Simulation summary

With DFT-PBE, we obtain for neutral antisite Fe on the Bi sublattice in rhombohedral FeBiO3 (30 atoms per supercell) (remark: doubtful) a calculated widest gap near the Fermi level of 0.474 eV and a calculated gap between filled and empty levels of 0.474 eV.

With DFT (LDA), we obtain for N incorporated on the O sublattice (next to 1 Sb) in BiCs2SbO4 (space group C2) (dopant: N, 12.5%) (remark: doubtful: it relaxed to a cell whose proportions differ from the given one's by over 8%) a calculated widest gap near the Fermi level of 1.581 eV and a calculated gap between filled and empty levels of 0.143 eV.

Calculations on I substituting for Se (site 1 of 3) in W2Se3Te (space group Pmn21) (8.33% I) with PBE+D3(BJ) yield a calculated widest gap near the Fermi level of 0.519 eV and a calculated gap between filled and empty levels of 0.000 eV.

With HSEsol, we obtain for Y incorporated on the Sc sublattice (site 2 of 2) in ordered Sc0.6Al0.4N (space group C2/m) (1 out of 9) a calculated widest gap near the Fermi level of 1.602 eV and a calculated gap between filled and empty levels of 1.602 eV.

Calculations on In substituting for Sn in cubic BaSnO3 (space group Pm-3m) (1 in 8) with DFT-PBE yield a calculated widest gap near the Fermi level of 0.764 eV and a calculated gap between filled and empty levels of 0.000 eV. When undoped BaSnO3 (perovskite, Pm-3m) is measured, the band gap is 3.1 eV.

With r2SCAN+rVV10, we obtain for Bi2Sb4Te9 (space group P1) a calculated widest gap near the Fermi level of 0.414 eV and a calculated gap between filled and empty levels of 0.414 eV.

Calculations on O incorporated on the N sublattice (next to 3 In and 1 Sc) in ordered Sc0.5In0.5N (space group P3m1) (1 out of 18) with mBJ yield a calculated widest gap near the Fermi level of 2.224 eV and a calculated gap between filled and empty levels of 0.000 eV.

Calculations on LiNa2N3O6 (space group Cm) with RPBE yield a calculated widest gap near the Fermi level of 2.204 eV and a calculated gap between filled and empty levels of 2.204 eV.

Calculations on Na4HgP2 (space group R-3m) with DFT-PBEsol yield a calculated widest gap near the Fermi level of 0.922 eV and a calculated gap between filled and empty levels of 0.922 eV.

Calculations on Sn incorporated on the Sc sublattice (site 2 of 2) in ordered Sc0.75Al0.25N (space group I4/mmm) (1 out of 12) with DFT-PBE yield a calculated widest gap near the Fermi level of 0.609 eV and a calculated gap between filled and empty levels of 0.000 eV.

Calculations on neutral antisite Al on the Ga sublattice in Ga2AlAs3 (space group I-4m2) (54 atoms per supercell) with DFT-PBE yield a calculated widest gap near the Fermi level of 0.670 eV and a calculated gap between filled and empty levels of 0.670 eV.

Calculations on Sc2Ge2Te5 (space group P-3m1) with HSEsol yield a calculated widest gap near the Fermi level of 1.018 eV and a calculated gap between filled and empty levels of 1.018 eV.

With HSEsol, we obtain for a neutral Si vacancy (site 2 of 2) in ZrSiC2 (space group P3m1) (32-atom cell) a calculated widest gap near the Fermi level of 1.546 eV and a calculated gap between filled and empty levels of 1.546 eV.

Calculations on ordered Bi2S1.5Te1.5 (space group Cm) with DFT-HSE06 yield a calculated widest gap near the Fermi level of 0.558 eV and a calculated gap between filled and empty levels of 0.558 eV. When Bi2S1.5Te1.5 (alloy, R-3m) is measured, the band gap is 0.2 eV (ARPES at 10-80 K).

Calculations on ordered Ga0.5Al0.5B2N3 (space group Cm) with r2SCAN+rVV10 yield a calculated widest gap near the Fermi level of 4.891 eV and a calculated gap between filled and empty levels of 4.891 eV.

Calculations on Sb substituting for Se (site 2 of 2) in NaPt2Se3 (space group P63mc) (1 in 12) with r2SCANh yield a calculated widest gap near the Fermi level of 0.588 eV and a calculated gap between filled and empty levels of 0.000 eV.